First-principles data

With r2SCAN+D3(BJ)-ATM, we obtain for orthorhombic InLaO₃ a mean clamped-ion dielectric constant of 4.479 and a long-wavelength index of refraction (isotropic average) of 2.116. With DFT-r2SCAN, we obtain for AlGaPt₂Sr (I4̄m2, #119) a cell volume per atom of 19.9 Å^3/atom. Calculations on PbHgCu₂S₄ (I4̄2m, #121) (ε_biax = +2% in the (001) plane) with DFT-r2SCAN yield a cell volume per atom of 22.4 Å^3/atom. With PET-OMAD-S (machine-learned potential), we obtain for InLiS₂ (I4/mcm, #140) a cell volume per atom of 19.9 Å^3/atom. Measurements on InLiS2 (Pna21) find a volume of 22.43 Å³/atom (diffraction). With DFT-PBEsol, we obtain for ZnAgPO₄ (I4̄, #82) (ε_biax = -1.6% in the (001) plane) a cell volume per atom of 13.9 Å^3/atom. Measurements on unstrained ZnAgPO4 (P21/c) find a volume of 14.08 Å³/atom (296 K, diffraction). With DFT (LDA), we obtain for Al₃NiPtRh (P4mm, #99) a cell volume per atom of 12.8 Å^3/atom. Calculations on NiTa₂Si₂ (Immm, #71) with DFT-HSE06 yield a calculated band gap E_g of 0.00 eV. Calculations on SnTiS₃Se (Cm, #8) with vdW-DF-cx+SOC yield an electronic density of states near the Fermi level (within about 0.2 eV) of 0.215 states/eV per atom. Calculations on ordered InSe₀.₇₅S₀.₂₅ (R3m, #160) (ε_biax = +2% in the (0001) plane, all other strains zero) with HSE06+D3(BJ) yield a frequency of the lowest Γ-point optical mode (negative values denote imaginary frequencies) of 21.02 1/cm. Calculations on TaRhRu2 (I-4m2) (on the lattice of TaRhCu2) with DFT-PBEsol yield an e-ph resistivity at 300 K (I ∥ ab) of 12.82 uOhm cm, a 300 K lattice-scattering resistivity along c of 12.01 uOhm cm and an electronic MFP λ_e (T = 300 K) of 6.047 nm. With PET-MAD-S 1.6 (machine-learned potential), we obtain for Ag₂PbS₂ (P3̄m1, #164) a cell volume per atom of 22.5 Å^3/atom. Calculations on LuAlCl6 (C2) with TASK (remark: doubtful) yield a hole effective mass (harmonic mean over directions) of 2.306 mₑ.